r²SCAN+rVV10 run on MgBe2Cl6 in C2/c finished: calculated minimum direct energy gap = 6.35 eV
HSE run on Mg4HgO5 in R-3m finished: calculated minimum direct energy gap = 3.21 eV
HSE run on Tl3I2Br in Cmmm finished: calculated minimum direct energy gap = 2.42 eV
HSE run on LuHS in P4/nmm finished: calculated minimum direct energy gap = 1.12 eV
HSE run on Na2(NO2)(NO3) in C2 finished: calculated minimum direct energy gap = 4.69 eV
HSE run on MgAgAs in F-43m finished: calculated minimum direct energy gap = 0.14 eV, D_calc = 5.50 g/cm3, decomposition energy ΔEd (compound minus competing phases) = 12 meV per atom
HSE run on KTaN2 in Cm finished: calculated minimum direct energy gap = 3.12 eV [experiment: KTaN2 (Pbca): band gap = 2.5 eV (powder, diffuse reflectance)]
r²SCAN run on RbGaSe2 in C2 finished: calculated minimum direct energy gap = 2.11 eV
HSE run on TiNb2O7 in Cm finished: calculated minimum direct energy gap = 3.78 eV
HSE run on AgCuSnS3 in Cc finished: calculated minimum direct energy gap = 0.72 eV
HSE run on SrMgZnP2 in P3m1 finished: calculated minimum direct energy gap = 2.10 eV
HSE06+D3 run on Sb2Se3 in P-3m1 finished: calculated minimum direct energy gap = 0.22 eV, calculated SOC-corrected band gap = 0.08 eV, D_calc = 6.13 g/cm3, decomposition energy ΔEd (compound minus competing phases) = 31 meV per atom [experiment: Sb2Se3 (Pnma): density = 5.81 g/cm³ (300 K); Sb2Se3 (orthorhombic, Pnma): smallest direct gap = 1.17 eV (298 K), band gap = 1.2 eV]
HSE run on RbYTe2 in P6_3/mmc finished: calculated minimum direct energy gap = 2.92 eV
HSE run on KICl4 in I4/mcm finished: calculated minimum direct energy gap = 3.44 eV
HSE run on CaMgGe2N4 in I-4 finished: calculated minimum direct energy gap = 3.60 eV
HSE run on HfSiTe4 in C2/m finished: calculated minimum direct energy gap = 0.82 eV
HSE06+D3 run on Pb3SI3Br in P21/m finished: calculated minimum direct energy gap = 2.67 eV, D_calc = 6.95 g/cm3, decomposition energy ΔEd (compound minus competing phases) = -4 meV per atom
HSE run on double perovskite Cs2NaYBr6 finished: calculated minimum direct energy gap = 5.45 eV
r²SCAN run on wolframite-type ScTaO4 in P2/c finished: calculated minimum direct energy gap = 4.66 eV
HSE run on KBi2NbO6 in P-3 finished: calculated minimum direct energy gap = 3.80 eV, D_calc = 5.18 g/cm3
HSE run on delafossite CuGaO2 finished: calculated minimum direct energy gap = 3.82 eV [experiment: CuGaO2 (Pna21): band gap = 1.47 eV (powder, diffuse reflectance absorption edge)]
HSE run on K2NiTe4 in I4/m finished: calculated minimum direct energy gap = 1.22 eV
r²SCAN run on K4LiNb3O10 in Cm finished: calculated minimum direct energy gap = 3.83 eV
HSE run on AgScF6 in P2_1/c finished: calculated minimum direct energy gap = 2.61 eV